Li2NaO6Rh3 [C2/m]; DFT-PBE; bulk modulus: 119 GPa
β-NaFeO2-type magnesium silicon nitride; DFT-PBE; lattice constant a: 5.309 Å; lattice constant b: 6.495 Å; lattice constant c: 5.027 Å; density: 3.081 g/cm³; mean distance to the nearest neighbour: 1.836 Å; shortest distance between two atoms: 1.745 Å; vs measured: a = 5.272, b = 6.473, c = 4.986 Å (300 K, time-of-flight neutron powder diffraction, on the paper's own axes), density = 3.12 g/cm³ (X-ray density, X-ray powder diffraction)
indium mononitride (InN), (10-10) slab, film thickness 9.2 Å; HSEsol; computed band gap: 1.00 eV; vs measured: bulk InN (P63mc): band gap = 0.7 eV (approximate)
HfO4W [Cmmm], (010) slab, film thickness 6.9 Å; DFT-r2SCAN; work function: 3.22 eV